* AsS3 in I213: r2SCAN+rVV10 E_form -0.05 eV/atom
* Sb14Te3 in P-3m1: r2SCAN+D4 atomic volume 34.9 Å³/atom
* Sr2SeF2 in P-3m1: hybrid DFT (HSE06) E_form -3.30 eV/atom
* Al2PbS3 in P-3m1, compare: mixture: BEEF-vdW against the same mixture formation energy from competing phases (BEEF-vdW) 38 meV atom⁻¹
* magnesium bismuthate in P-31m: DFT (r2SCAN) bulk modulus B0 109 GPa
* Li2CaMg4Al2N6 in P-1: an estimate of Ce³⁺'s light (PBEsol ΔSCF and a learned potential's force constants) estimated Ce³⁺ Stokes shift 0.17 eV, estimated PL linewidth of each Ce(III) doublet component at T = 300 K 177 meV
* CaAl2ThO6 in Pmn21: PBE0 calculated min. direct gap 7.76 eV, theoretical density 6.71 g cm⁻³, ΔE vs. competing phases 40 meV atom⁻¹
* LaIrBr in P-3m1: DFT (r2SCAN) calculated bandgap 0.00 eV
* Rb2GeCl4 in Pnma: derived from HSE06, and from the study of self-trapping (r2SCAN+rVV10, with the carrier's self-interaction removed) calculated band gap minus the self-trapped hole level depth 2.12 eV
* Ba2CuO(PO4) in Pbcm: DFT (r2SCAN) net spin moment 0.00 Bohr magnetons per atom
* InAgSi2As4 in I-4, neutral vacant silver site (Va_Ag): r2SCAN+rVV10 change in net magnetic moment per vacancy 0.00 Bohr magnetons
* Zn4B6O13 in I-43m: DFT (r2SCAN) theoretical density 4.27 g cm⁻³, ΔE vs. competing phases -39 meV atom⁻¹, cohesive energy per atom 5.78 eV/atom